Crystal & Space group & Case & Method & Result & observed \\
\hline
wurtzite aluminium nitride & - & Sn$_\text{Al}$ center, 1 in every 24 substituted & r²SCAN & a-axis lattice constant 3.123 angstrom; c lattice constant 5.034 angstrom; avg. dopant–NN distance (4 neighbors) 2.158 angstrom; relative change in mean atomic volume 2.376 % & - \\
MnMgTe$_2$ & P-4m2 & Bi$_\text{Mn}$ center, 1 in every 8 substituted & GGA-PBE & a-axis lattice constant 4.580 angstrom; c lattice constant 6.378 angstrom; avg. dopant–NN distance (4 neighbors) 3.081 angstrom; relative change in mean atomic volume 2.437 % & - \\
ZrN (zirconium(III) nitride) & P-3m1 & C$_\text{N}$ center, 1 in every 18 substituted & GGA-PBEsol & a-axis lattice constant 3.177 angstrom; c lattice constant 5.638 angstrom; avg. dopant–NN distance (6 neighbors) 2.308 angstrom; relative change in mean atomic volume 0.519 % & - \\
cristobalite-like GeSe2 & I-42d & Al substituting for Ge, 10% Al & GGA-PBEsol & a-axis lattice constant 5.593 angstrom; c lattice constant 9.910 angstrom; avg. dopant–NN distance (4 neighbors) 2.400 angstrom; relative change in mean atomic volume -3.115 % & - \\
MoAs$_2$ (molybdenum diarsenide) & C2/m & - & r²SCAN & a-axis lattice constant 9.073 angstrom; lattice parameter b 3.327 angstrom; c lattice constant 7.744 angstrom; volumetric mass density 8.014 g/cm^3; mean nearest-neighbour distance 2.545 angstrom; β (conventional cell) 119.4 degrees & a = 9.07, b = 3.3, c = 7.73 Å (powder, X-ray diffraction, on the paper's own axes) \\
HfPtSi & Pnma & - & GGA-PBE & a-axis lattice constant 6.594 angstrom; lattice parameter b 3.903 angstrom; c lattice constant 7.569 angstrom & a = 6.549, b = 3.883, c = 7.506 Å (powder XRD, on the paper's own axes) \\
Rh (elemental rhodium) & Fm-3m & - & r²SCAN & a-axis lattice constant 3.804 angstrom & a = 3.79 Å (fcc) \\
ordered Cd$_{0.25}$Zn$_{0.75}$S & P-43m & Hg$_\text{Zn}$ center, 1 in every 12 substituted & GGA-PBE & a-axis lattice constant 5.591 angstrom; avg. dopant–NN distance (4 neighbors) 2.569 angstrom; relative change in mean atomic volume 1.806 % & - \\
ordered Cd$_{0.5}$Hg$_{0.5}$Te & P3m1 & Al$_\text{Hg}$ center, with 11.1% aluminum & GGA-PBE & a-axis lattice constant 4.696 angstrom; c lattice constant 7.600 angstrom; avg. dopant–NN distance (4 neighbors) 2.689 angstrom; relative change in mean atomic volume -0.192 % & - \\
α-calcium dihydride & - & - & GGA-PBEsol & a-axis lattice constant 5.806 angstrom; lattice parameter b 3.531 angstrom; c lattice constant 6.683 angstrom; volumetric mass density 2.041 g/cm^3; mean nearest-neighbour distance 2.268 angstrom; minimum distance between any two atoms 2.214 angstrom & a = 5.97, b = 3.602, c = 6.834 Å (150 K, diffraction, on the paper's own axes), density = 1.902 g/cm³ (orthorhombic) \\
TiSi & Cmmm & - & r²SCAN & a-axis lattice constant 3.651 angstrom; lattice parameter b 4.144 angstrom; c lattice constant 3.809 angstrom & - \\
ZnHgCdS$_3$ & Cm & Cl$_\text{S}$ center (next to 3 Cd and 1 Hg), 1 in every 18 substituted & r²SCAN & a-axis lattice constant 13.42 angstrom; lattice parameter b 4.036 angstrom; c lattice constant 11.68 angstrom; avg. dopant–NN distance (4 neighbors) 2.791 angstrom; relative change in mean atomic volume 1.789 % & - \\